Simulation summary

Calculations on VMo (P4/nmm) (2/2 superlattice) with r²SCAN yield a bulk resistivity at room temperature of 7.0 micro-ohm cm.

Calculations on ThSi2-type YSi2 (-3% axial strain in the [100] direction) with HISS yield a DOS within ~0.2 eV of EF of 0.275 states/eV per atom and a σ_uniaxial (tensile > 0) of -4.322 GPa.

Calculations on CuZn2Al (Pmm2) with OFR2 yield a DOS within ~0.2 eV of EF of 0.231 states/eV per atom and a ⟨vF⟩ of 8.539 10⁵ m/s.

With HISS+SOC, we obtain for K3Sc2AlSb3H3 (R3) (remark: doubtful) a mh* (harmonic average over directions) of 2.530 m0.

When unstrained CuGaSe2 (I-42d) is measured, the highest zone-centre phonon is 257 cm⁻¹ (polarised infrared reflectivity). Calculations on chalcopyrite CuGaSe2 (I-42d) (+1% (100) biaxial strain, out-of-plane dimension fixed) with HSE (remark: without LO-TO splitting) yield a highest-frequency Γ mode without LO–TO splitting of 241 cm-1.

With HISS, we obtain for CoInSi (P21/m) a lowest zone-center optical phonon frequency (negative if imaginary) of 111.2 cm-1.

Calculations on TlCdRhBr6 (P312) with r²SCAN yield a mh* (harmonic average over directions) of 3.086 m0.

With GGA-PBEsol, we obtain for NbMn4Cd (F-43m) (cell parameters taken from NbMn4In) a DOS within ~0.2 eV of EF of 1.223 states/eV per atom, a spin polarisation near the Fermi level of 52.67 % and a largest on-site spin moment of 0.696 Bohr magnetons.

With HISS, we obtain for CsNaK2I4 (P2/m) a calculated direct band gap of 4.938 eV, a mh* (harmonic average over directions) of 1.098 m0, a Voigt–Reuss–Hill shear modulus of 5.69 GPa, a VRH-averaged elastic modulus E of 14.66 GPa, a νH of 0.288 and a longitudinal wave velocity of the polycrystalline aggregate of 2.389 km s⁻¹.

When unstrained CdTe (F-43m) is measured, the highest zone-centre phonon is 141 cm⁻¹ (Raman scattering). With GGA-PBEsol, we obtain for wurtzite CdTe (P63mc) (+3% shear strain between [11-20] and [1-100]) (remark: without LO-TO splitting) a highest-frequency Γ mode without LO–TO splitting of 146 cm-1.

Calculations on LaScRu (P4/nmm) with r²SCAN (remark: doubtful) yield a phonon-limited in-plane resistivity ρab at 300 K of 49.23 micro-ohm cm, a 300 K lattice-scattering resistivity along c of 65.10 micro-ohm cm, an electron-phonon coupling strength λ of 0.392 and a conduction-electron mean free path at 300 K of 4.198 nm.

With PET-OMat-S (machine-learned potential), we obtain for TiCrRu4Ir2 (Cmmm) a K0 of 257 GPa.

Calculations on ScPSe3 (P21/m) with GGA-PBEsol (remark: without LO-TO splitting) yield a highest-frequency Γ mode without LO–TO splitting of 349 cm-1.

With r²SCAN, we obtain for Y2RuZn2 (I4/mmm) a mass density of 6.781 g/cm^3, a ⟨dNN⟩ of 2.816 Å, a unit-cell parameter a of 3.398 Å, a lattice constant c of 17.37 Å and an average of the 14 shortest interatomic distances from the Y site of 3.188 Å.

Calculations on Nb2Au3 (Immm) with HSE yield a DOS within ~0.2 eV of EF of 0.536 states/eV per atom.

With GGA-PBEsol, we obtain for V2WO8 (Cm) (remark: doubtful: two programs disagree under PBEsol) a calculated direct band gap of 1.469 eV.

Calculations on SnSiO4 (Pnc2) with DD-PBE0 yield a calculated VBM–CBM gap of 5.33 eV.

Calculations on Na2CdSnSe4 (I-4) with GGA-PBEsol yield a static dielectric constant ε0 of 8.9.

With GGA-PBEsol, we obtain for HfTaNbC2 (Imm2) (biaxially strained by -2% in the (001) plane) a lowest zone-center optical phonon frequency (negative if imaginary) of 131.4 cm-1.

With PET-OMAD-S (machine-learned potential), we obtain for RhSn2 (I4/mcm) a heat of formation of -0.46 eV per atom.

With GGA-PBEsol, we obtain for Cd2SnGeAs4 (I-42m) a K0 of 57 GPa.

Calculations on In2Ga4P3Sb3 (P3m1) with GGA-PBEsol yield a lowest zone-center optical phonon frequency (negative if imaginary) of 26.51 cm-1, a κl,avg (300 K) of 6.165 W/m·K, a lattice thermal conductivity κ⊥ (normal to c) at 300 K of 7.507 W/m·K and a mean phonon thermal conductivity κph at 300 K, excluding phonon-isotope scattering of 6.225 W/m·K.

With GGA-PBEsol, we obtain for SrCaLi (P4/nmm) a heat of formation of 0.05 eV per atom.

With r2SCAN+D3(BJ)-ATM, we obtain for Ba2ZnO2Cl2 (C2/m) a heat of formation of -2.59 eV per atom.